First-principles data

Calculations on the antifluorite sodium selenide (110) surface (Fm3̄m, no. 225) (4.8 Å film) with DFT (PBEsol) yield an ionization energy of 4.39 eV.
With DFT (LDA), we obtain for Ge2SeS3 (P1) (remark: doubtful: it includes the strain energy of another functional's geometry) an energy of mixing from GeSe2 and GeS2 in the Fdd2 structure of -5.150 meV/atom.
With MACE-MPA-0 (machine-learned potential), we obtain for the tetragonal Al2 Cu1 Ni1 (110) surface (P4/mmm, no. 123) (6.1 Å film) a surface energy of 1.23 J/m2.
Calculations on InGa4As4P (I-4) with DFT (PBEsol) yield a volume of 23.1 Å³/atom.
With DFT (r2SCAN), we obtain for a neutral vacant Ta site (3-fold site) in hexagonal N3 Nb1 Ta2 (P6̄, no. 174) (36-atom cell, from the pure elements) (remark: doubtful: it includes the strain energy of another functional's geometry) a defect formation energy of 5.03 eV.
Calculations on monoclinic Hf1 In5 Mg1 O12 Sc1 (C2, no. 5) with DFT (PBE) yield an energy of formation of -2.06 eV/atom.
Calculations on AuCuIn8 (C222) with PET-OMAD-S (machine-learned potential) yield a shear modulus (Hill average) of 7.77 GPa and a Young's modulus (Hill average) of 22.25 GPa.
With PET-OMat-S (machine-learned potential), we obtain for Ag at the Mg position in orthorhombic B4 Hf1 Mg1 (Pmmm, no. 47) (1 in 4) a substitution energy of 2.32 eV.
Calculations on a (112̄0)-oriented slab of Hf1 Zr1 (about 10 Å thick, with Li for the outermost Hf) with r2SCAN+SOC yield a work function of 3.16 eV.
With PET-OMat-S (machine-learned potential), we obtain for orthorhombic Si4 Ta1 Zr1 (F222, no. 22) a volume of 15.6 Å³/atom.
Calculations on δ-gallium selenide with HSE06@PBE yield a calculated band gap of 1.52 eV. As measured, GaSe (P63mc) has a band gap of 2.3 eV (film, 3 layers, 77 K, scanning tunnelling spectroscopy).
Calculations on ZnCdSn2O6 (R3) with DFT (PBEsol) yield a hole mass (harmonic mean over directions) of 2.404 m_e and an energy of mixing from CdSnO3 and ZnSnO3 in the R-3 structure of 8.391 meV/atom.